Simulation summary

crystal, symmetry, system, functional, remark, average volume per atom [A^3/atom], experiment
Au2AlGaO4, R-3m, -, r²SCAN+D3(BJ)-ATM, -, 11.5, -
TaTi2O6, P312, -, MACE-MPA-0 (machine-learned potential), -, 11.0, -
AlGaTe2, P4/nmm, "(001) biaxial strain, ε = -1.5%", DFT-PBEsol, -, 23.7, -
VMnIrNi, Pmmm, -, DFT-r2SCAN, doubtful, 12.8, -
titanium digermanide, Pnma, -, DFT-r2SCAN, -, 16.4, TiGe2 (Fddd): volume = 15.97 Å³/atom (diffraction)
InGaTe2, P3m1, -, rev-vdW-DF2, -, 33.3, -
defect chalcopyrite HgGa2Se4, I-4, +2% uniaxial strain along [001], PET-OMat-S (machine-learned potential), -, 27.4, -
Ga5Al3PSb7, Pmm2, -, DFT-PBEsol, -, 27.6, -
Fe3Co6Ni2Pd4, Cm, "Cm configuration, 67% heteroatomic pairs", DFT-r2SCAN, -, 12.3, -
CaInPb, P63/mmc, 2 GPa, MACE-MPA-0 (machine-learned potential), -, 28.4, -
Ti2Nb2MoNi, P4mm, -3% biaxial strain in the (110) plane, SevenNet-l3i5 (machine-learned potential), -, 15.7, -
K2TeBr4I2, C2/m, -, DFT-r2SCAN, -, 37.9, -
RbKAuP, P21/m, -, DFT-PBEsol, -, 28.8, -
Rb2InH5, P4/mmm, -, DFT-HSE06, -, 19.9, -
WOBr2I2, P1, -, rev-vdW-DF2, -, 28.7, -
CsCl-type CuZr, -, -, PET-OMat-S (machine-learned potential), -, 17.4, -
InGa4NAs4, R3m, -, PET-MAD-S 1.6 (machine-learned potential), -, 21.2, -
LiNbIrAl, P-42m, +0.8% biaxial strain in the (100) plane, HSEsol, -, 14.5, -
Y2Li2In, P4/mbm, -, DFT-PBEsol, -, 22.9, -
Fe5CoRh2, I4/mmm, "(001) biaxial strain, ε = -0.75%", DFT (LDA), -, 11.6, -
Ti2CN, C2/m, -3% uniaxial strain along [100], CHGNet 0.3.0 (machine-learned potential), -, 9.8, -
Cs3Rb3Bi2, P3m1, "(0001) biaxial strain, ε = +1.6%", PET-OMAD-S (machine-learned potential), -, 53.9, -
K2TaSBr5, I4mm, -, PET-OMAD-S (machine-learned potential), -, 30.2, -
RuNi2Al3, P-3m1, +0.75% biaxial strain in the (11-20) plane, DFT-HSE06, -, 12.4, -